Within r2SCAN+rVV10 shifted to the HSE06 gap, Rb4AuI2Cl [P2/m] is found to have a long-wavelength refractive index of 1.78, an ε∞ of 3.18, a refractive index at 589 nm of 1.85, a double refraction at long wavelengths of 0.011, a refractive-index anisotropy at 589 nm of 0.015 and an Abbe number Vd of 16.

Within r2SCAN+U+rVV10 shifted to the HSE06 gap, TiSrKBr₆ [Cc, monoclinic] is found to have a long-wavelength refractive index of 1.88, an ε∞ of 3.55, a refractive index at 589 nm of 1.94, a double refraction at long wavelengths of 0.039, a refractive-index anisotropy at 589 nm of 0.046 and a threshold energy for direct absorption of 1 per micrometer of 2.72 eV.

NpSrLiO₅ [C2/c, monoclinic] was studied in r2SCAN shifted to the HSE06 gap + SOC, where its long-wavelength refractive index equals 1.98, its ε∞ equals 3.91, its refractive index at 589 nm equals 2.05, its double refraction at long wavelengths equals 0.053, its refractive-index anisotropy at 589 nm equals 0.029 and its Abbe number Vd equals 16.

Within r2SCAN+rVV10 shifted to the HSE06 gap, MnSb₂Se₄ [C2/m, monoclinic] is found to have a long-wavelength refractive index of 3.58, an ε∞ of 12.8, a refractive index at 589 nm of 4.74, a double refraction at long wavelengths of 0.390, a refractive-index anisotropy at 589 nm of 0.867 and a threshold energy for direct absorption of 1 per micrometer of 1.60 eV.

Mn11Ta4O21 [P-3c1] was studied in r2SCAN+U shifted to the HSE06 gap, where its long-wavelength refractive index equals 2.08, its ε∞ equals 4.32, its refractive index at 589 nm equals 2.14, its double refraction at long wavelengths equals 0.027, its refractive-index anisotropy at 589 nm equals 0.030 and its Abbe number Vd equals 25.

2H ε-gallium selenide was studied in r2SCAN+rVV10 shifted to the HSE06 gap, where its long-wavelength refractive index equals 2.68, its ε∞ equals 7.16, its refractive index at 589 nm equals 2.90, its double refraction at long wavelengths equals 0.051, its refractive-index anisotropy at 589 nm equals 0.030 and its threshold energy for direct absorption of 1 per micrometer equals 2.10 eV. In experiments on it, the refractive index is 2.993 (at 630 nm, in the basal plane, quoted from Abdullaev 1975), the electronic permittivity is 7.1 (ε, single crystal, in the basal plane, 298 K, 0.8-1.1 um, reflectance) and the size of the birefringence is 0.34 (hexagonal, P-6m2, approximate).

YAc(BO3)2 [C2/c] was studied in r2SCAN shifted to the HSE06 gap, where its long-wavelength refractive index equals 1.79, its ε∞ equals 3.20, its refractive index at 589 nm equals 1.81, its double refraction at long wavelengths equals 0.075, its refractive-index anisotropy at 589 nm equals 0.079 and its Abbe number Vd equals 62.

Within r2SCAN+rVV10 shifted to the HSE06 gap, ZrNaCs₂Br₆ [Fm3̄m, cubic] is found to have a long-wavelength refractive index of 1.84, an ε∞ of 3.38, a refractive index at 589 nm of 1.71, a threshold energy for direct absorption of 1 per micrometer of 1.62 eV, a calculated energy difference ΔE (absorption onset minus band gap) of 0.18 eV and a threshold energy for direct absorption of 10 per micrometer of 1.67 eV.

C₄H₁₄Br₄N₂Pd [P2₁/c, monoclinic] was studied in r2SCAN+rVV10 shifted to the HSE06 gap, where its long-wavelength refractive index equals 2.10, its ε∞ equals 4.39, its refractive index at 589 nm equals 2.68, its double refraction at long wavelengths equals 0.259, its refractive-index anisotropy at 589 nm equals 0.978 and its threshold energy for direct absorption of 1 per micrometer equals 2.34 eV.

Within r2SCAN+U shifted to the HSE06 gap, Pt₂NiZnO₆ [Cmmm, orthorhombic] is found to have a long-wavelength refractive index of 2.65, an ε∞ of 7.00, a refractive index at 589 nm of 2.83, a double refraction at long wavelengths of 0.107, a refractive-index anisotropy at 589 nm of 0.157 and an Abbe number Vd of 10.

BaGe₆N₈ [Imm2, orthorhombic] was studied in r2SCAN shifted to the HSE06 gap, where its long-wavelength refractive index equals 2.19, its ε∞ equals 4.79, its refractive index at 589 nm equals 2.25, its double refraction at long wavelengths equals 0.039, its refractive-index anisotropy at 589 nm equals 0.050 and its Abbe number Vd equals 27.

Y₂FrF₇ [Cmmm, orthorhombic] was studied in r2SCAN shifted to the HSE06 gap, where its long-wavelength refractive index equals 1.50, its ε∞ equals 2.25, its refractive index at 589 nm equals 1.51, its double refraction at long wavelengths equals 0.011, its refractive-index anisotropy at 589 nm equals 0.012 and its Abbe number Vd equals 91.

Within r2SCAN shifted to the HSE06 gap, ordered Sn₀.₇₅Ge₀.₂₅O₂ [Immm, orthorhombic] is found to have a long-wavelength refractive index of 1.94, an ε∞ of 3.77, a refractive index at 589 nm of 1.98, a double refraction at long wavelengths of 0.081, a refractive-index anisotropy at 589 nm of 0.075 and an Abbe number Vd of 32.

Within r2SCAN+rVV10 shifted to the HSE06 gap, RbLuMnSe3 [Cmcm] is found to have a long-wavelength refractive index of 2.29, an ε∞ of 5.25, a refractive index at 589 nm of 2.43, a double refraction at long wavelengths of 0.189, a refractive-index anisotropy at 589 nm of 0.265 and an Abbe number Vd of 11.

Within r2SCAN+rVV10 shifted to the HSE06 gap, CsAgHgS2 [Cmme] is found to have a long-wavelength refractive index of 2.34, an ε∞ of 5.46, a refractive index at 589 nm of 2.51, a double refraction at long wavelengths of 0.035, a refractive-index anisotropy at 589 nm of 0.050 and a threshold energy for direct absorption of 1 per micrometer of 2.74 eV.

Within r2SCAN shifted to the HSE06 gap, CuLuBaS₃ [Cmcm, orthorhombic] is found to have a long-wavelength refractive index of 2.43, an ε∞ of 5.89, a refractive index at 589 nm of 2.56, a double refraction at long wavelengths of 0.068, a refractive-index anisotropy at 589 nm of 0.076 and a threshold energy for direct absorption of 1 per micrometer of 2.77 eV.